We ran r²SCAN on Li3Nb3TeO12 in P1 and found that its static dielectric constant κ is 31.7.
We ran r2SCAN+rVV10 on BiTiNbO6 in Pna21, No. 33 and found that its shear modulus is 81 GPa and its Young's modulus E is 208 GPa.
When Na2ZnSnO4 in Pc, No. 7 (temperature: 300, grain: 20) is calculated with r²SCAN, the lattice thermal conductivity along the c axis at 300 K (BTE, r2SCAN) is 7.06 W m-1 K-1.
We ran r²SCAN on the (010) surface plane of BaRhSn4 in Cmcm, No. 63 and found that its surface energy σ is 0.40 J/m^2.
We ran r2SCAN+rVV10 on orthorhombic dysprosium indate and found that its ΔHf is -2.91 eV per atom.
When Ce3VO6 in R-3, No. 148 is calculated with r2SCAN+U, the bulk elastic modulus is 117 GPa.
When ZnCN2 in I-42d is calculated with r²SCAN, the frequency of the highest optical mode at q = 0 neglecting LO–TO splitting is 2107 cm^-1, the position of the strongest Raman peak between 700 and 1400 cm⁻¹ is 1344 cm^-1, the Raman scattering efficiency of the strongest peak in the 700–1400 cm⁻¹ range is 212.5 10⁻⁹ per cm and steradian, the peak area of the strongest Raman mode in the 700–1400 cm⁻¹ region normalized to the area of the entire spectrum is 56 % and the differential Raman cross-section per unit volume summed over all non-LO lines between 700 and 1400 cm⁻¹ is 238.1 10⁻⁹ per cm and steradian.
We ran HSE on CaGeTe2 in P4/mmm, No. 123 and found that its computed Eg (direct) is 1.07 eV, its computed Eg (with SOC) is 0.94 eV, its density is 5.15 g/cm3 and its energy above the convex hull of competing phases is 80 meV/atom.
In the lab, BaAl2O4 (P63) shows an optical gap of 6.5 eV (roughly, at 10 K, by ultraviolet excitation spectroscopy, on a powder). We ran HSE on hexagonal BaAl2O4 in P63 and found that its computed Eg (direct) is 5.85 eV.
We ran HSE on Ca2Hf7O16 in R-3, No. 148 and found that its computed Eg (direct) is 6.01 eV.
We ran phonons at Γ and the response to a field (r2SCAN) on Zn5SeS4 in I-4, No. 82 (temperature: 900, bands: hse06, carriers: electrons, doping: 19) and found that its total (electronic + ionic) dielectric constant passed to AMSET is 8.7 and its effective polar phonon energy is 40 meV.
We ran HSE on antiperovskite Ca3BiN in Pm-3m and found that its computed Eg (direct) is 1.05 eV.
We ran r²SCAN on Fe3Co3Si2 in R3m, No. 160 and found that its bulk elastic modulus is 241 GPa.
When CdAlSbTe in R3m is calculated with r2SCAN+rVV10, the V/N is 31.7 Å³ per atom.
When Na5BiO5 in C2/m, No. 12 is calculated with r²SCAN, the magnetic moment per atom is 0.00 μ_B/atom.
When Si8Te7S in R3m is calculated with r2SCAN+rVV10, the bulk elastic modulus is 41 GPa.
We ran r²SCAN on the (010) surface of NaYSiO4 in Pnma and found that its surface energy σ is 1.01 J/m^2.
We ran HSE on Y2O2(O2) in C2/m, No. 12 (temperature: 300) and found that its lattice thermal conductivity along the c axis at 300 K (BTE, HSE06) is 15.27 W m-1 K-1.
We ran r²SCAN on Cu2BeSiTe4 in I-4 and found that its λ (r2SCAN, 0.1 holes/atom) is 0.29, its logarithmic average frequency of the Eliashberg function α²F(ω) from r2SCAN with 0.1 doped holes per atom is 12.3 meV, its anisotropic Tc at a doping of 0.1 holes per atom (r2SCAN) is 0.0 K and its SC transition temperature (r2SCAN, hole-doped, 0.1 h⁺/atom) is 0.0 K.
When K2PtAs2 in Cmcm (element: Pt) is calculated with r2SCAN, harmonic, the minimum optical phonon frequency at q = 0 (r2SCAN, imaginary given as negative) is 25 cm^-1, the highest optical phonon frequency at the Gamma point calculated with r2SCAN without LO/TO splitting is 289 cm^-1, the softest cell-doubling zone-boundary phonon in r2SCAN (imaginary frequencies given as negative) is 23 cm^-1, the frequency of the leading phonon instability in r²SCAN (negative, 0 if no mode is unstable) is 0 cm^-1, the maximum phonon frequency (r2SCAN) is 291 cm^-1 and the first moment of the normalized r2SCAN phonon density of states is 117 cm^-1.
We ran r2SCAN+rVV10 on Y5Sb4Te in Immm and found that its ΔHf is -1.47 eV per atom.
When BiNiO(AsO4) in P-1 is calculated with r2SCAN+U, the lowest optical phonon frequency ω_opt(Γ) is 66 cm^-1.
Measurements on V2GeC (P63/mmc) find a density of 6.49 g/cm³ (theoretical density from lattice parameters). When V2GeC in P63/mmc is calculated with r²SCAN, the density is 6.60 g/cm3, the energy above the convex hull of competing phases is -20 meV/atom, the cohesive energy Ec is 5.75 eV per atom and the density of states at the Fermi level is 0.62 per eV per atom.
We ran r²SCAN on Ni2ScO4 in I41/a, No. 88 and found that its magnetic moment per atom is 0.00 μ_B/atom.
We ran r²SCAN on LaAg10Zn2 in Fmmm, No. 69 and found that its magnetic moment per atom is 0.00 μ_B/atom.
We ran r2SCAN+rVV10 on BaAg3Al2 in Cmcm, No. 63 and found that its density is 6.47 g/cm3, its energy above the convex hull of competing phases is -13 meV/atom, its cohesive energy Ec is 3.48 eV per atom and its density of states at the Fermi level is 0.45 per eV per atom.
We ran time-dependent r2SCAN on MgSi23 in Pm-3n, No. 223 and found that its main EELS peak energy (TDDFT) is 15.5 eV.
We ran r2SCAN+rVV10 on the (11-20) surface plane of greenockite (cadmium sulfide) and found that its surface energy σ is 0.55 J/m^2.
We ran r2SCAN+rVV10 on the (11-21) surface of Rb2S2 in P-62m and found that its surface energy σ is 0.37 J/m^2.
When Ti8CN3 in Cmmm, No. 65 (spin-orbit: if heavy) is calculated with isotropic Eliashberg theory in r2SCAN, the Tc from the isotropic Eliashberg equations using r2SCAN with any SOC correction applied is 0.0 K.
We ran GGA-PBEsol on MgNi2Sb in Fm-3m and found that its bulk elastic modulus is 128 GPa.
We ran HSE on TeSe5 in C2, No. 5 and found that its computed Eg (direct) is 1.02 eV and its computed Eg (with SOC) is 0.87 eV.